Computed values

1. Ba2LaYSe4 in P2/m, neutral Ba vacancy (site 2 of 2), 32-atom cell: N12 DOS within ~0.4 eV of E_F 0.625 states/eV per atom
2. RbBrF2 in P6_3/mmc, hexagonal: DD-r2SCANH theoretical width of the largest electronic gap close to E_F 7.494 eV, theoretical occupied-unoccupied gap 7.494 eV
3. Y3PtIn3Sn2, (10-10) slab, thickness: approx. 13 Å, indexing: ordered cell, substitution: Ge for outermost Sn: DFT-PBEsol average nearest-neighbor distance 2.848 Å, thickness d from the bottommost to the topmost atom 11.10 Å, distance from a substituted site to the nearest host atom in the film 2.756 Å
4. beta-zinc diphosphide in P2_1/c, monoclinic, P-site Bi (site 1 of 4), on 1 of 32 sublattice sites: HSE12 (remark: doubtful: the cell isn't fully relaxed) theoretical width of the largest electronic gap close to E_F 1.296 eV, theoretical occupied-unoccupied gap 1.296 eV; vs experimental value: undoped ZnP2 (beta, monoclinic, P21/c): band gap = 1.6 eV (exciton optical spectroscopy)
5. Sc7Si2Te2 in Imm2, In substituting for Si, 1 in 6: SevenNet-0 (machine-learned potential) substitution energy 1.1 eV
6. TiTa2Ru4Al in P4/mmm, tetragonal, (110)-oriented surface, 8.7 Å thick layer: r2SCAN+SOC DOS within ~0.2 eV of E_F 0.507 states/eV per atom
7. HfTiNi2Ge2 in Cm, monoclinic: DFT-PBEsol average volume per atom 15 A^3/atom
8. double perovskite CaHe2ZrF6: DFT-HSE06 theoretical minimum vertical band gap 9.305 eV
9. Fe3PtNi2 in Pmma, orthorhombic: DFT-r2SCAN DOS within ~0.4 eV of E_F 0.582 states/eV per atom, spin polarization around the Fermi energy -52.19 %, largest on-site spin moment 3.102 μB
10. AgCu3In in P-1, triclinic, neutral Cu on the In site, simulation box of 30 atoms: DFT-HSE06 DOS within ~0.4 eV of E_F 0.236 states/eV per atom
11. Sr2Ag3In6 in P-62m, (10-10) surface, 14.6 Å film: DFT-PBEsol work function Φ 3.4 eV
12. La2NiRuO6 in P2_1/c, monoclinic: DFT-r2SCAN largest on-site spin moment 1.659 μB
13. Ti6Ge2Pt in P-62m, hexagonal: optB86b-vdW (remark: doubtful: it includes the strain energy of another functional's geometry) heat of formation -0.6 eV/atom
14. Au2Cu in I4/mmm, Cd substituting for Au, 1 in 18: vdW-DF3-opt1 DOS within ~0.4 eV of E_F 0.281 states/eV per atom
15. MgLaScIn in F-43m, neutral O interstitial, 32-atom cell: DFT-PBEsol DOS within ~0.4 eV of E_F 0.739 states/eV per atom
16. Rb2Li2ThO4 in C2/m, monoclinic, O-site S (4-fold site), on 1 of 16 sublattice sites: DFT-HSE06 theoretical width of the largest electronic gap close to E_F 4.829 eV, theoretical occupied-unoccupied gap 4.829 eV